{"compound": "ThSi2-type yttrium disilicide", "system": "under uniaxial strain of +3% in the [100] direction", "method": "HSE06", "volume per atom [Å³/atom]": 19, "expt.": "unstrained YSi2 (P6/mmm): volume = 17.53 Å³/atom (diffraction)"}
{"compound": "Co3In2Ge2", "space_group": "Immm", "method": "r2SCAN", "volume per atom [Å³/atom]": 15}
{"compound": "WHfTiO6", "space_group": "P1", "method": "r2SCANh", "volume per atom [Å³/atom]": 20}
{"compound": "C2HgN2", "space_group": "I-42d", "system": "at 0.5 GPa", "method": "optPBE-vdW", "volume per atom [Å³/atom]": 20, "expt.": "C2HgN2 (I-42d) at ambient pressure: volume = 20.90 Å³/atom (diffraction)"}